Simulation summary

[DFT (r2SCAN)] (101)-oriented ordered GeTe0.4S1.6 surface (P-4) (remark: may be polar): γ_surf = 0.29 J m⁻²
[DFT (r2SCAN)] titanium monosulfide (P-6m2): cell volume per atom = 14.8 Å3/atom; vs experimental value: TiS (R-3m): volume = 14.86 Å³/atom (diffraction)
[DFT (r2SCAN)] intermetallic Re2OsCu (Cmcm): theoretical density = 18.98 g/cm^3, atomization energy per atom = 6.60 eV atom⁻¹, density of states at the Fermi level = 0.648 per eV per atom
[DFT (r2SCAN)] MnScN (manganese scandium nitride) (P4/mmm) (remark: the magnetic order is undecided): net spin moment = 0.22 μB per atom
[DFT (r2SCAN)] ordered Mg0.8Cd0.2O (C2/m): theoretical density = 4.75 g/cm^3, E_hull (compound itself excluded from the hull) = 58 meV per atom, atomization energy per atom = 4.78 eV atom⁻¹
[DFT (r2SCAN)] Ag2Au3Sc5O10 (silver gold scandium oxide) (C2/m): net spin moment = 0.00 μB per atom
[r2SCAN+rVV10] PdAlGe2Ir2Te3 (P21/c): ΔEf = -0.47 eV atom⁻¹
[DFT (r2SCAN)] intermetallic MnCo4Al5 (P4/m) (remark: the magnetic order is undecided): largest atomic magnetic moment = 3.22 Bohr magnetons, saturation magnetisation μ_0M_s = 0.14 T, magnitude of the spin polarisation P at the Fermi energy = 54 %, FM stabilisation energy against the most favourable competing order = 3 meV per magnetic atom
[DFT (r2SCAN)] PtGaSi (F-43m), (110) surface: work function = 4.80 eV
[r2SCAN+rVV10] Ba2CuP2 (barium copper phosphide) (C2/m), (100) surface plane: γ_surf = 0.59 J m⁻²
[DFT (r2SCAN)] MgNi2Ge (Fm-3m): cell volume per atom = 12.4 Å3/atom
[r2SCAN+rVV10] zinc phosphorus trisulfide (C2/m): theoretical direct gap Eg^dir = 2.82 eV
[hybrid DFT (HSE06)] Ca3SnO (P63/mmc): cell volume per atom = 23.3 Å3/atom; vs experimental value: Ca3SnO (Pm-3m): volume = 22.59 Å³/atom (diffraction)
[r2SCAN+rVV10, with faces that a learned potential relaxed and DFT didn't] X1-LSO: formation energy of a 5 nm nanoparticle from MLIP-relaxed slabs (no DFT relaxation) = -3.545 eV atom⁻¹
[DFT (r2SCAN)] Ta36SnSi17C18 (P-6m2): net spin moment = 0.00 μB per atom
[r2SCAN+rVV10] BaPtI (Pnma): cell volume per atom = 34.1 Å3/atom